Computed values

| compound | symmetry | case | theory | mean atomic volume [A^3/atom] | experiment |
|---|---|---|---|---|---|
| Bi15RuPr32Sb15Te | Pm-3m, cubic | - | r2SCAN+rVV10 | 33.6 | - |
| Pb2Ga3Hf10C6 | P-6m2, hexagonal | - | r2SCAN | 16.7 | - |
| In3Pt6Ca13Ba2 | C2/m, monoclinic | - | r2SCAN | 29.1 | - |
| TaCaNaKAs3 | Pnma, orthorhombic | - | r2SCAN | 26.9 | - |
| AlBa2B4O9Cl | P42nm, tetragonal | - | r2SCAN | 14.8 | - |
| Bi8Ag7CsF32 | P4/mmm, tetragonal | spin-unpolarized | r2SCAN0 | 15.5 | - |
| MgLaB5O10 | P21/c, monoclinic | - | r2SCAN | 9.3 | volume 9.40 Å³/atom (diffraction) |
| Sn13Ru4Ba3 | Pm-3n, cubic | - | r2SCAN | 25.3 | - |
| Sc2ZrTaOs4 | P4/mmm | - | r2SCAN | 16.5 | - |
| ReVBaO7 | P21, monoclinic | - | r2SCAN | 16.4 | - |
| Al4La3BaO12 | Im-3m, cubic | - | r2SCAN | 11.1 | - |
| beta-Mo2N | - | - | r2SCAN | 12.0 | volume 11.76 Å³/atom (diffraction) |
| Cs3BiO | P31 | - | r2SCAN+rVV10 | 39.9 | - |
| ZrHfO4 | Pmma, orthorhombic | - | r2SCAN | 14.2 | - |
| TmAgSe2 | Pnma | - | r2SCAN | 24.8 | - |
| Ba3NTe | P63/mmc, hexagonal | - | r2SCAN | 32.4 | - |
| V2Si2O8(OH)2·H2O | P-1, triclinic | - | r2SCAN+U+rVV10 | 11.5 | - |
| Li3NaS2 | P21/m, monoclinic | - | r2SCAN | 15.8 | - |
| Ti5PtSr6O18 | P-3, trigonal | - | r2SCAN | 12.0 | - |
| ZnCdHg2Te4 | R3m, rhombohedral | - | r2SCAN+rVV10 | 33.0 | - |
| Zr3SiB4 | P-6m2 | - | r2SCAN | 12.4 | - |
| Mo3Si5 | P4/mmm, tetragonal | - | r2SCAN | 13.5 | - |
| FeAl | P21/m | no spin | r2SCAN | 11.7 | FeAl (Pm-3m): volume 12.32 Å³/atom (diffraction) |
| Zn9Ir15Co8 | P3m1, trigonal | - | r2SCAN | 13.3 | - |
| BaLi2S2 | I4/mmm, tetragonal | - | r2SCAN | 20.3 | - |
| Hg2Ag2Pd5Y | Cmmm, orthorhombic | - | r2SCAN | 17.5 | - |
| Ta2MnO6 | P42/mnm, tetragonal | - | r2SCAN+U | 11.8 | Ta2MnO6 (Pbcn): volume 11.71 Å³/atom (diffraction) |
| P4S3 | Pnma | - | r2SCAN+rVV10 | 24.3 | - |
| CsYTe4 | P4/nbm | - | r2SCAN+rVV10 | 37.0 | - |
| GeSi3 | R-3m, rhombohedral | - | r2SCAN+rVV10 | 20.6 | - |
| VS | Pmmn, orthorhombic | - | r2SCAN+rVV10 | 15.7 | VS (P63/mmc): volume 14.21 Å³/atom (diffraction) |
| Re6C2N | Cmcm | - | r2SCAN | 11.5 | - |